{"compound": "Pb3SiGe4", "space_group": "P-43m, no. 215", "method": "AM05", "mean atomic volume [Å3/atom]": 29.4}
{"compound": "Ca2PbF6", "space_group": "P-3m1, no. 164", "method": "DFT (PBE)", "mean atomic volume [Å3/atom]": 15.3}
{"compound": "ordered Sn0.5Ge0.25Si0.25", "space_group": "C2, no. 5", "method": "DFT (PBE)", "mean atomic volume [Å3/atom]": 29.0}
{"compound": "MoWSi4", "space_group": "Cmmm", "method": "DFT (PBEsol)", "mean atomic volume [Å3/atom]": 13.3}
{"compound": "SnSi2O6", "space_group": "C2, no. 5", "method": "rigid-ion Morse (force field)", "mean atomic volume [Å3/atom]": 14.8}
{"compound": "zinc-blende InSb", "space_group": "F-43m, no. 216", "method": "PET-MAD-S 1.6 (machine-learned potential)", "mean atomic volume [Å3/atom]": 35.0, "measured": "volume = 33.85 Å³/atom (diffraction)"}
{"compound": "ordered PtTe0.5Se1.5", "space_group": "P2/m, no. 10", "method": "PBE+D3(BJ)", "mean atomic volume [Å3/atom]": 20.9}
{"compound": "AuAg", "space_group": "P-6m2", "method": "DFT (PBE)", "mean atomic volume [Å3/atom]": 17.8}
{"compound": "Li3Ga2AlO6", "space_group": "C2/m, no. 12", "method": "DFT (PBEsol)", "mean atomic volume [Å3/atom]": 8.6}
{"compound": "Mg4S2TeSe", "space_group": "Pm, no. 6", "method": "PET-MAD-S 1.6+D3(BJ) (machine-learned potential)", "mean atomic volume [Å3/atom]": 25.6}
{"compound": "huanzalaite (MgWO4)", "method": "MACE-MPA-0 (machine-learned potential)", "mean atomic volume [Å3/atom]": 11.5, "measured": "volume = 11.00 Å³/atom (diffraction)"}
{"compound": "SiGe7", "space_group": "P-43m", "method": "PET-OMat-S (machine-learned potential)", "mean atomic volume [Å3/atom]": 23.4}
{"compound": "CoFe", "space_group": "P2/c, no. 13", "method": "MEAM (force field)", "mean atomic volume [Å3/atom]": 11.4, "measured": "CoFe (Pm-3m): volume = 11.66 Å³/atom (diffraction)"}
{"compound": "HfSnC2", "space_group": "Cm, no. 8", "method": "DFT (PBEsol)", "mean atomic volume [Å3/atom]": 16.1}
{"compound": "Heusler ZrCu2Al", "space_group": "Fm-3m", "method": "DFT (PBEsol)", "mean atomic volume [Å3/atom]": 14.7}
{"compound": "Sc2In", "space_group": "P63/mmc, no. 194", "method": "MACE-MPA-0 (machine-learned potential)", "mean atomic volume [Å3/atom]": 23.3}
{"compound": "Sb2Te3", "space_group": "R-3m, no. 166", "method": "PET-MAD-S 1.6+D3(BJ) (machine-learned potential)", "mean atomic volume [Å3/atom]": 32.9, "measured": "volume = 31.97 Å³/atom (302 K, diffraction)"}
{"compound": "Ca6Ge2SO", "space_group": "C2/m, no. 12", "method": "r2SCAN meta-GGA", "mean atomic volume [Å3/atom]": 24.4}
{"compound": "MnFeCo2", "space_group": "Immm, no. 71", "method": "DFT (PBE)", "mean atomic volume [Å3/atom]": 11.6}
{"compound": "Föppl-structure LiO", "method": "PET-OMAD-S (machine-learned potential)", "mean atomic volume [Å3/atom]": 8.0, "measured": "volume = 8.37 Å³/atom (diffraction)"}
{"compound": "lonsdaleite-type Sn", "method": "r2SCAN meta-GGA", "mean atomic volume [Å3/atom]": 35.3, "measured": "Sn (I41/amd): volume = 27.05 Å³/atom (diffraction)"}
{"compound": "TaP", "space_group": "I41md, no. 109", "method": "DFT (PBEsol)", "mean atomic volume [Å3/atom]": 15.5}
{"compound": "Ti2CN", "space_group": "R-3m, no. 166", "method": "DFT (PBEsol)", "mean atomic volume [Å3/atom]": 9.6}
{"compound": "rock-salt NaI", "method": "DFT (PBEsol)", "mean atomic volume [Å3/atom]": 32.7, "measured": "volume = 33.90 Å³/atom (diffraction)"}